{"compound": "MgPt₇", "space_group": "Fm3̄m, No. 225", "method": "DFT-r2SCAN", "formation energy from the elements [eV atom⁻¹]": -0.35, "expt.": "formation enthalpy = -211.2 kJ/mol (powder, 298 K, solution calorimetry in liquid tin)"}
{"compound": "Pa2GeTe", "space_group": "R-3m", "method": "r2SCAN+rVV10", "formation energy from the elements [eV atom⁻¹]": -0.67}
{"compound": "Ta₁₂CrGa₅C₆", "space_group": "P6̄2m, No. 189", "method": "DFT-PBEsol", "formation energy from the elements [eV atom⁻¹]": -0.52}
{"compound": "GaS₂", "space_group": "C222, No. 21", "method": "r2SCAN+rVV10", "formation energy from the elements [eV atom⁻¹]": -0.60}
{"compound": "Sc₂GeSe₄", "space_group": "Fd3̄m, No. 227", "method": "r2SCAN+rVV10", "formation energy from the elements [eV atom⁻¹]": -1.39}
{"compound": "Bi2Se3", "space_group": "R-3c", "method": "r2SCAN+D4", "formation energy from the elements [eV atom⁻¹]": -0.37, "expt.": "Bi2Se3 (R-3m): formation enthalpy = -139 kJ/mol (at 298 K, by electromotive force measurements)"}
{"compound": "O'-form phosphorus pentoxide", "method": "r2SCAN+rVV10", "formation energy from the elements [eV atom⁻¹]": -2.16, "expt.": "P4O10 (phase not stated): formation enthalpy = -713.2 kcal/mol (298 K, relative to white phosphorus)"}
{"compound": "Mg₂VO₄", "space_group": "P4₁22, No. 91", "method": "DFT-r2SCAN", "formation energy from the elements [eV atom⁻¹]": -2.86}
{"compound": "MnInO(AsO₄)", "space_group": "P2₁/c, No. 14", "method": "r2SCAN+U+rVV10", "formation energy from the elements [eV atom⁻¹]": -1.79}
{"compound": "Ba₃WInP₄", "space_group": "P2₁/m, No. 11", "method": "DFT-r2SCAN", "formation energy from the elements [eV atom⁻¹]": -0.90}
{"compound": "HfTiCr2Mn2", "space_group": "Imm2", "method": "DFT-r2SCAN", "formation energy from the elements [eV atom⁻¹]": -0.02}
{"compound": "MgPdBi₂", "space_group": "P3m1, No. 156", "method": "r2SCAN+rVV10", "formation energy from the elements [eV atom⁻¹]": -0.36}
{"compound": "Cd₄Zn₇CoMo₁₂O₄₈", "space_group": "P1, No. 1", "method": "r2SCAN+U", "formation energy from the elements [eV atom⁻¹]": -1.86}
{"compound": "AgZn₃O₄", "space_group": "P4₂/mnm, No. 136", "method": "DFT-r2SCAN", "formation energy from the elements [eV atom⁻¹]": -1.17}
{"compound": "Cr₂GeTe₃", "space_group": "P2₁/m, No. 11", "method": "r2SCAN+rVV10", "formation energy from the elements [eV atom⁻¹]": -0.34}
{"compound": "Ni₆AlSi", "space_group": "P4/mmm, No. 123", "method": "DFT-r2SCAN", "formation energy from the elements [eV atom⁻¹]": -0.43}
{"compound": "WMnCo₂", "space_group": "P2₁/m, No. 11", "method": "DFT-r2SCAN", "formation energy from the elements [eV atom⁻¹]": 0.14}
{"compound": "Mg₂Nb₃W₅", "space_group": "P4/nmm, No. 129", "method": "DFT-r2SCAN", "formation energy from the elements [eV atom⁻¹]": -0.03}
{"compound": "Sr₁₂Pb₄Po₃Te₁₃", "space_group": "R3m, No. 160", "system": "non-spin-polarized", "method": "r2SCAN+rVV10", "formation energy from the elements [eV atom⁻¹]": -1.59}
{"compound": "YFeGe", "space_group": "Cmcm, No. 63", "method": "DFT-r2SCAN", "formation energy from the elements [eV atom⁻¹]": -0.44}
{"compound": "GaCrMoTe₄", "space_group": "P1̄, No. 2", "method": "r2SCAN+rVV10", "formation energy from the elements [eV atom⁻¹]": -0.31}
{"compound": "LaHfSbO₆", "space_group": "P2/c, No. 13", "method": "r2SCAN+rVV10", "formation energy from the elements [eV atom⁻¹]": -3.04}
{"compound": "BiTi₁₁N₁₁", "space_group": "P4/nmm, No. 129", "method": "DFT-r2SCAN", "formation energy from the elements [eV atom⁻¹]": -1.80}
{"compound": "InSb (indium antimonide)", "space_group": "Pa3̄, No. 205", "method": "r2SCAN+rVV10", "formation energy from the elements [eV atom⁻¹]": -0.13, "expt.": "InSb (F-43m): formation enthalpy = -30.5 kJ/mol"}
{"compound": "Y₃Sc₅Ni₈", "space_group": "Pm3̄m, No. 221", "method": "DFT-r2SCAN", "formation energy from the elements [eV atom⁻¹]": -0.38}
{"compound": "BaGa₂GeTe₅", "space_group": "P1̄, No. 2", "method": "r2SCAN+rVV10", "formation energy from the elements [eV atom⁻¹]": -0.71}
{"compound": "Rh2GeS5", "space_group": "C2", "method": "r2SCAN+rVV10", "formation energy from the elements [eV atom⁻¹]": -0.52}
{"compound": "Ga(HF2)F2", "space_group": "P21/c", "method": "r2SCAN+rVV10", "formation energy from the elements [eV atom⁻¹]": -2.50}
{"compound": "MnFe5", "space_group": "F-43m", "method": "DFT-r2SCAN", "formation energy from the elements [eV atom⁻¹]": 0.14}
{"compound": "B₂SF₄", "space_group": "C2, No. 5", "method": "r2SCAN+rVV10", "formation energy from the elements [eV atom⁻¹]": -2.37}
{"compound": "CrP₂O₆", "space_group": "I4/mmm, No. 139", "method": "r2SCAN+U+rVV10", "formation energy from the elements [eV atom⁻¹]": -2.20}
{"compound": "NbS₄", "space_group": "P1̄, No. 2", "system": "non-spin-polarized", "method": "r2SCAN+rVV10", "formation energy from the elements [eV atom⁻¹]": -0.71}